Calculated properties

Q: What does MACE-MPA-0 (machine-learned potential) give for orthorhombic GeS₈SiSn₂ (space group No. 35)?
A: The atomic volume is 22 Å³ per atom.

Task: estimate the DFT-r2SCAN result for monoclinic NbSb₂ (niobium diantimonide) (space group No. 12) (-0.8% equibiaxial strain in (010)).
Answer: atomic volume 23 Å³ per atom
Experimentally, unstrained NbSb2 (C2/m) has a volume of 22.25 Å³/atom (130 K, diffraction).

Task: estimate the PET-OMAD-S (machine-learned potential) result for monoclinic Ag₆AuIn₄Ni (space group No. 8) (-2% equibiaxial strain in (010)).
Answer: atomic volume 17 Å³ per atom

Q: What does DFT-PBE give for HfGe5N8 (space group I-4)?
A: The atomic volume is 12 Å³ per atom.

Task: estimate the DFT-PBEsol result for LiTl3Ga3Bi (space group P4mm).
Answer: atomic volume 23 Å³ per atom

Q: What does PET-OMAD-S+D3(BJ) (machine-learned potential) give for P-copper tungsten sulfide (-3% equibiaxial strain in (001))?
A: The atomic volume is 19 Å³ per atom.

Q: What does PET-OMat-S (machine-learned potential) give for rhombohedral O₃TiV (space group No. 161) (remark: not the ground state)?
A: The atomic volume is 11 Å³ per atom.

Q: What does DFT-PBEsol give for monoclinic C₆Si₅Sn (space group No. 5) (under 5 GPa)?
A: The atomic volume is 11 Å³ per atom.